Calculated properties

W2Co3PtNi2 (Pmm2) (+1.5% uniaxial strain along [001]) was studied in optB88-vdW, where its density of states within about 0.2 eV of the Fermi level equals 0.785 states/eV per atom. MoInO2 (No. 166) was studied in PET-MAD-S 1.6 (machine-learned potential), where its elastic constant C44 equals 50.57 GPa, its Poisson's ratio (Hill average) equals 0.315, its longitudinal speed of sound in a polycrystal equals 5.420 km/s, its transverse speed of sound in a polycrystal equals 2.815 km/s and its elastic Debye temperature equals 399.1 K. CrTi2MoN4 (No. 160) (on the lattice of CrTi2ZrN4) was studied in DFT (r2SCAN) (remark: doubtful), where its density of states within about 0.2 eV of the Fermi level equals 0.444 states/eV per atom, its spin polarisation near the Fermi level equals 4.99 % and its largest spin moment on one atom equals 2.545 μB. TaMoFe4 (No. 164) was studied in DFT-PBEsol (remark: doubtful), where its volume equals 12.0 Å³ per atom. Within r2SCAN+rVV10, Ge2H12B2N2 (No. 14) (remark: doubtful) is found to have a mean electron mass of 0.74 electron masses. Ga4NAs2P (No. 160) (at 7.5 GPa) was studied in DFT-PBEsol, where its density of states within about 0.2 eV of the Fermi level equals 0.066 states/eV per atom. Within DFT (r2SCAN), BeCdHgSe3 (P3m1) is found to have a mean electron mass of 0.09 electron masses. Within evGW@r2SCAN, ordered Hf0.75Zr0.25O2 (No. 111) is found to have a calculated band gap of 6.69 eV. Within OFR2, Ti2Nb2B3 (R-3m) (on the lattice of Ti2Nb2C3) is found to have a density of states within about 0.2 eV of the Fermi level of 0.710 states/eV per atom. Within rev-vdW-DF2, TiS3 (P21/m) (+1.5% shear strain between [010] and [001]) (remark: doubtful: the gap is so narrow that the bands may be inverted) is found to have a mean electron mass of 0.84 electron masses. Within DFT (r2SCAN), RuCoNiSi6 (No. 44) is found to have an energy of formation of -0.38 eV per atom. CaAuAs (No. 109) was studied in PET-OMAD-S (machine-learned potential) (remark: without LO-TO splitting), where its top optical phonon equals 222 cm⁻¹. ordered CdSe0.2Te0.8 (No. 119) was studied in SevenNet-l3i5 (machine-learned potential), where its volume equals 35.0 Å³ per atom. MgAl2GeO6 (No. 164) was studied in rev-vdW-DF2, where its volume equals 10.7 Å³ per atom. CoNi12Ag3 (P4/mmm) was studied in PET-OMat-S (machine-learned potential), where its elastic constant C44 equals 100.3 GPa, its Poisson's ratio (Hill average) equals 0.318, its longitudinal speed of sound in a polycrystal equals 5.364 km/s, its transverse speed of sound in a polycrystal equals 2.770 km/s and its elastic Debye temperature equals 403.2 K. Pd2CuGe (No. 225) was studied in TPSS, where its density of states within about 0.2 eV of the Fermi level equals 0.457 states/eV per atom and its mean Fermi velocity equals 7.320 10⁵ m/s. TiPdAu6 (No. 12) (+1% uniaxial strain along [100]) was studied in SevenNet-0 (machine-learned potential), where its volume equals 17.4 Å³ per atom. Zr4Fe7Ge6 (No. 229) was studied in MACE-MPA-0 (machine-learned potential), where its longitudinal speed of sound in a polycrystal equals 5.529 km/s, its transverse speed of sound in a polycrystal equals 3.152 km/s and its elastic Debye temperature equals 424.5 K. Ta2W3Co4 (No. 164) was studied in PET-OMat-S (machine-learned potential), where its lowest optical phonon at the zone centre (negative if imaginary) equals 75.14 cm⁻¹. BaMo2O4 (No. 74) was studied in DFT (r2SCAN) (remark: doubtful), where its hole mass (harmonic mean over directions) equals 1.888 m_e. Within DFT (LDA), Sn2As2Se5 (No. 164) (remark: doubtful: the gap is so narrow that the bands may be crossed or inverted) is found to have a calculated band gap of 0.08 eV. magnesium boronitride (No. 123) (+1% biaxial strain in the (001) plane) was studied in DFT-PBEsol, where its median energy of the optical transitions equals 5.948 eV, its energy relative to the unstrained cell equals 1.727 meV/atom and its mean in-plane stress, positive in tension equals 2.696 GPa. Within hybrid DFT (HSE06), Ga7N2P5 (I-4m2) is found to have a calculated smallest direct gap of 1.242 eV and a median energy of the optical transitions of 5.707 eV. Within hybrid DFT (HSE06), ordered Cd0.25Zn0.75O (No. 115) (-1.5% biaxial strain in the (001) plane) is found to have a calculated band gap of 1.79 eV. Experiment gives Cd0.25Zn0.75O (alloy, P63mc) a band gap of 2.46 eV (film, near-band-edge luminescence).